Simulation summary

cubic MnRbF$_3$, cell parameters taken from KMnF$_3$ by PBEsol => largest on-site spin moment 4.077 Bohr magnetons
FeWP$_8$ (P$\bar{3}$1c) by PBE => largest on-site spin moment 0.000 Bohr magnetons
ZnFe$_6$O$_8$ (Fm$\bar{3}$m) by PBE+U => largest on-site spin moment 3.610 Bohr magnetons
Mn$_2$SrGe$_2$O$_8$ (P1) by r2SCAN => largest on-site spin moment 3.730 Bohr magnetons
cubic FeLaO$_3$, pressurized to 2 GPa by HSE06 => largest on-site spin moment 4.258 Bohr magnetons [lab value: FeLaO3 (orthorhombic perovskite, Pnma) at ambient pressure: ordered moment 4.6 μB (for Fe)]
FeZnTe2 (P-4m2), +1.2% biaxial strain in the (001) plane by rev-vdW-DF2 => largest on-site spin moment 2.730 Bohr magnetons, E$_{strained}$ − E$_{unstrained}$ 0.970 meV per atom, average in-plane normal stress (+ tensile, − compressive) 0.527 GPa
CaEuTi2O6 (I-42m) by AM05+U => largest on-site spin moment 6.695 Bohr magnetons
Ti$_3$FeNaO$_8$ (Cm) by PBE+U => largest on-site spin moment 4.260 Bohr magnetons
ordered MnZr$_{0.5}$Ti$_{0.5}$O$_3$ (R3), +1.5% [1$\bar{1}$00] uniaxial strain, lateral dimensions fixed by PBE+U => largest on-site spin moment 4.546 Bohr magnetons
Mn4Hg3Pd (Im-3m) by LDA => largest on-site spin moment 3.330 Bohr magnetons
InMn$_5$O$_7$ (P6$_3$/mmc) by r2SCAN => largest on-site spin moment 4.460 Bohr magnetons
Re$_2$O$_4$Cl$_5$ (P1), -0.75% biaxial strain parallel to (001) by rev-vdW-DF2 => largest on-site spin moment 0.707 Bohr magnetons, E$_{strained}$ − E$_{unstrained}$ 0.356 meV per atom, average in-plane normal stress (+ tensile, − compressive) -0.161 GPa
Mo2VSnS8 (P-6m2) by HSEsol => largest on-site spin moment 1.076 Bohr magnetons
VCdF$_5$ (Cmcm) by r2SCAN => largest on-site spin moment 1.860 Bohr magnetons
CrBr$_3$, 2D sheet, in-plane strain: +0.5%, biaxial by PBEsol => largest on-site spin moment 2.853 Bohr magnetons
GdBO$_3$ (C2/c) by PBE+U => largest on-site spin moment 6.840 Bohr magnetons
Nb$_2$FeAlBa$_4$O$_{12}$ (Amm2) by r2SCAN => largest on-site spin moment 4.081 Bohr magnetons
ReMoTe$_4$ (P$\bar{6}$m2), pressurized to 3 GPa by HSE06 => largest on-site spin moment 0.931 Bohr magnetons
SnCoAg$_2$O$_4$ (Pc) by r2SCAN => largest on-site spin moment 2.650 Bohr magnetons
Ba2MnIn2O6 (I4/mmm) by r2SCAN => largest on-site spin moment 3.980 Bohr magnetons
Ti$_2$Ni$_2$N$_3$F$_3$ (R3) by PBE => largest on-site spin moment 1.365 Bohr magnetons
BiFeSrBaO$_6$ (F$\bar{4}$3m) by optB86b-vdW (remark: not the ground state) => largest on-site spin moment 2.444 Bohr magnetons
Mn$_2$TiP$_{12}$ (C2/c) by PBE => largest on-site spin moment 0.260 Bohr magnetons
Mn3GaN (Pm-3m) by HSE06 => largest on-site spin moment 3.322 Bohr magnetons [lab value: ordered moment 2.34 μB (cubic, for Mn, 4.2 K)]
CrNaO$_2$ (C2/m), +1.5% uniaxial strain parallel to [001] by PBE => largest on-site spin moment 2.987 Bohr magnetons
W$_2$FeCuO$_8$ (C2/c) by r2SCAN => largest on-site spin moment 3.910 Bohr magnetons
CoSb2O4 (P42/mbc) by PBE+U => largest on-site spin moment 2.720 Bohr magnetons [lab value: ordered moment 3.73 μB (for Co)]
MnHgSSe (P3m1) by PBEsol (remark: not the ground state) => largest on-site spin moment 4.250 Bohr magnetons
Rb2K2Mn3O6 (C2/m) by r2SCAN => largest on-site spin moment 3.520 Bohr magnetons
FeTe (Cmme) by HSE03 => largest on-site spin moment 3.052 Bohr magnetons [lab value: FeTe (P4/nmm): ordered moment 2 μB (for Fe, approximate value, slight excess Fe, neutron diffraction)]
Fe$_2$Si$_2$O$_7$ (C2/c) by PBE+U => largest on-site spin moment 4.310 Bohr magnetons
K3MgMn2F9 (P4/mmm) by PBE+U => largest on-site spin moment 4.670 Bohr magnetons